First-principles data

La₂Ru₂GaSi in P4mm, no. 99; HSE; volume per atom 22.2 Å³ per atom
LiNbPt₂ in P4/mmm, no. 123; LAK; volume per atom 15.1 Å³ per atom
K₂NbCl₂Br₄ in C2/m, no. 12, at 0.5 GPa; r²SCAN; volume per atom 29.4 Å³ per atom
Nb₄Ge₂BC in P312, no. 149; r²SCAN; volume per atom 14.6 Å³ per atom
CdGeO₃ in R3̄c, no. 167; r²SCAN; volume per atom 10.4 Å³ per atom [experiment: CdGeO3 (C2/c): volume 13.41 Å³/atom (diffraction)]
La₂FeTe in R3̄m, no. 166; r²SCAN; volume per atom 31.6 Å³ per atom
C₄Cl₂F₆Te in C2/c, no. 15; r2SCAN+D4; volume per atom 17.1 Å³ per atom
NbCo₆Ti₅ in Cmmm, no. 65; SevenNet-l3i5 (machine-learned potential); volume per atom 13.4 Å³ per atom
Li₄SnSiS₆ in P1, no. 1; PBEsol+D3; volume per atom 20.0 Å³ per atom
LaTlS2 in Imma; MACE-MPA-0 (machine-learned potential); volume per atom 28.3 Å³ per atom
InGa₃N₂As₂ in R3m, no. 160, at 8 GPa; optPBE-vdW; volume per atom 17.2 Å³ per atom
Lu₆ZnAl₅ in Cmmm, no. 65; r²SCAN; volume per atom 21.3 Å³ per atom
VO₂ in Fm3̄m, no. 225; GGA-PBEsol; volume per atom 8.6 Å³ per atom [experiment: VO2 (P21/c): volume 9.79 Å³/atom (diffraction)]
In₂Ga₅ in R3̄m, no. 166; GGA-PBEsol; volume per atom 20.7 Å³ per atom
Co2Pd6Ni in Fmmm, +0.75% biaxial strain in the (001) plane; r²SCAN; volume per atom 13.9 Å³ per atom
EuCu₄Al₈ in I4/mmm, no. 139; PBE+U; volume per atom 15.8 Å³ per atom